DFT results

According to r2SCAN meta-GGA, MnV11N6H2 (space group Pm) has a cell volume per atom of 9 Å3/atom.

At the r²SCAN+rVV10 level, Ag$_{2}$Mg$_{2}$O$_{3}$ (space group I4$_{1}$/amd) shows a formation enthalpy of -1.5 eV per atom.

According to r2SCAN meta-GGA, ZrNbSi2 (space group P21/c) (no spin) has a cell volume per atom of 17 Å3/atom.

At the r²SCAN+rVV10 level, In$_{2}$SiTe$_{5}$ (space group P-1) (NSP calculation) shows a formation enthalpy of -0.3 eV per atom.

Experimentally, Fe3O4 (magnetite) has a saturation moment per atom of 0.586 μB (extrapolated to 0 K). At the r²SCAN+U level, Fe$_{3}$O$_{4}$ (space group P2$_{1}$/m) shows a magnetization M of 0.0 μ_B/atom.

According to r²SCAN+rVV10, the Sc$_{4}$As$_{3}$ (100) surface (space group Pnma) has a surface energy γ of 1.4 J m-2.

At the r2SCAN meta-GGA level, Mg$_{2}$IrO$_{4}$ (space group Pbam) shows a cell volume per atom of 11 Å3/atom.

According to r2SCAN meta-GGA, Ni3Al2O8 (space group C2/m) has a magnetization M of 0.2 μ_B/atom.

At the r2SCAN meta-GGA level, La$_{3}$Hf$_{4}$N$_{3}$ (space group P-3) shows a cell volume per atom of 20 Å3/atom.

At the r2SCAN meta-GGA level, hcp Ru shows a formation enthalpy of 0.0 eV per atom.

At the r2SCAN meta-GGA level, the Mn$_{5}$FeGe$_{2}$ (001) surface (space group P-4m2) shows a surface energy γ of 1.7 J m-2.

According to r²SCAN+rVV10, YCuNiS$_{4}$ (space group Fmmm) has a formation enthalpy of -0.9 eV per atom.

According to r2SCAN meta-GGA, FeRh2H (space group Immm) has a bulk modulus of 199 GPa.

According to r2SCAN meta-GGA, the (01-12) surface of Ca3N2 (space group R-3c) has a surface energy γ of 0.9 J m-2.

At the r2SCAN meta-GGA level, U$_{3}$N$_{5}$ (space group C2/c) shows a formation enthalpy of -1.6 eV per atom.

According to HSE06 hybrid DFT, Na2IrO4 (space group Pbca) has a cell volume per atom of 12 Å3/atom.

At the r2SCAN meta-GGA level, ScZrTa$_{3}$Os$_{5}$ (space group R3m) shows a ρ$_{calc}$ of 16.67 g cm⁻³, an energy relative to the most stable decomposition products of 51 meV per atom, an E$_{coh}$ per atom of 7.89 eV per atom and a DOS at the Fermi level of 0.54 per eV per atom.

At the r²SCAN+U+rVV10 level, CoCrF$_{7}$ (space group I4/m) shows a formation enthalpy of -2.4 eV per atom.

According to r2SCAN meta-GGA, CoSn$_{2}$Si$_{2}$ (space group C2/m) has a formation enthalpy of -0.1 eV per atom.

Experiment gives MnCN2 (R-3m) a band gap of 3.4 eV (powder, 295 K, N K-edge X-ray emission and absorption). According to HSE06 hybrid DFT, MnCN2 (space group R-3m) has a calculated bandgap of 3.3 eV.

At the HSE06 hybrid DFT level, AgCo(SeO$_{3}$)$_{2}$ (space group P2$_{1}$/c) shows a magnetization M of 0.4 μ_B/atom.

According to r²SCAN+rVV10, MgHgSeS (space group R3m) has a magnetization M of 0.0 μ_B/atom.

At the r²SCAN+rVV10 level, the Ca$_{8}$CoBi$_{3}$N$_{3}$ (001) surface (space group P4/mmm) shows a surface energy γ of 1.0 J m-2.

As measured, ZnAl2Se4 (I-4) has a band gap of 3.52 eV (at 13 K, by optical spectroscopy, on a single crystal). At the HSE06 hybrid DFT level, ZnAl$_{2}$Se$_{4}$ (space group Imma) shows a calculated bandgap of 1.5 eV.

According to PBEsol+DMFT at 600 K with a fixed double counting, Mn2Al9 (space group P21/c) (double counting: fixed, bands: pbesol, kelvin: 600) has a DMFT magnetic-ion character of the band-edge states (lesser of the two edge values, 0 if there is no gap or a broad band defines it) of 0.00 %.

According to r2SCAN meta-GGA, La2YRhO6 (space group P21/c) has a magnetization M of 0.0 μ_B/atom.

At the r2SCAN meta-GGA level, AlTe (space group R3m) shows a formation enthalpy of -0.5 eV per atom.

According to PBEsol+DMFT at 600 K with a fixed double counting, paramagnetic, NbMoFeRu3ZnSn (space group P4/nmm) (double counting: fixed, bands: pbesol, kelvin: 600) has a PM-state E$_{gap}$ (DMFT) of 0.0 eV, a DMFT mass renormalization of 1.92, a γ$_{DMFT}$ per f.u. of 20.9 mJ/(mol K²), a largest long-lived local moment along one axis in paramagnetic DMFT of 0.76 μ_B and a largest equal-time local moment along one axis in DMFT of 1.81 μ_B.

According to r2SCAN meta-GGA, TiIrP (space group P63mc) has a ρ$_{calc}$ of 10.20 g cm⁻³, an energy relative to the most stable decomposition products of 210 meV per atom and an E$_{coh}$ per atom of 5.98 eV per atom.

According to PBEsol+DMFT at 600 K with a fixed double counting, Co$_{3}$Pd$_{5}$ (space group P4/mmm) (double counting: fixed, kelvin: 600) has a DMFT magnetic-ion character of the band-edge states (lesser of the two edge values, 0 if there is no gap or a broad band defines it) of 0.00 % and a mean long-time local moment on cobalt in dynamical mean-field theory of 1.90 μ_B.

According to r²SCAN+U, the (110) surface of BiFeO3 (space group P213) has a surface energy γ of 0.5 J m-2.

At the r2SCAN meta-GGA level, Mn$_{3}$OsB (space group P4mm) shows a cell volume per atom of 12 Å3/atom.